Calculated properties

Experiment gives AlO(OH) (Pmn21) a volume of 7.05 Å³/atom (diffraction). Within r²SCAN+rVV10, AlO(OH) (space group Pmn21) is found to have a volume per atom of 7 Å³/atom.

ScHS (space group P-6m2) was studied in HSEsol, where its volume per atom equals 12 Å³/atom.

Within DFT (r2SCAN), NaB2H7 (space group Pnn2) is found to have a volume per atom of 9 Å³/atom.

In experiments on AgBi2S3Cl (P21/m), the volume is 23.39 Å³/atom (diffraction). Within DFT (r2SCAN), AgBi2S3Cl (space group P21/m) is found to have a volume per atom of 24 Å³/atom.

Within DFT (r2SCAN), Os2TaIn (space group Fm-3m) is found to have a volume per atom of 16 Å³/atom.

Rb2AgPtBr6 (space group P-1) was studied in HSEsol, where its volume per atom equals 30 Å³/atom.

Rh2Be (space group I4/mmm) was studied in DFT (r2SCAN), where its volume per atom equals 12 Å³/atom.

Within DFT (PBE), AgRuF8 (space group P2/m) is found to have a volume per atom of 16 Å³/atom.

Rb2OsO4 (space group C2/m) was studied in DFT (r2SCAN), where its volume per atom equals 19 Å³/atom.

Na2InBi (space group Fm-3m) was studied in DFT (r2SCAN), where its volume per atom equals 27 Å³/atom.

Cs2CuGaCl6 (space group Imm2) was studied in r²SCAN+rVV10, where its volume per atom equals 26 Å³/atom.

Ti2O3(SO4) (space group Fdd2) was studied in DFT (r2SCAN), where its volume per atom equals 18 Å³/atom.

Within r²SCAN+U, NiVF6 (space group P-1) is found to have a volume per atom of 12 Å³/atom.

Within DFT (r2SCAN), Th3PaO8 (space group Pm-3m) is found to have a volume per atom of 14 Å³/atom.

Experiment gives Mg2Pb (Fm-3m) a volume of 26.62 Å³/atom (diffraction). Mg2Pb (space group Fm-3m) was studied in DFT (r2SCAN), where its volume per atom equals 27 Å³/atom.

EuHfO3 (space group Pnma) was studied in DFT (PBE), where its volume per atom equals 14 Å³/atom.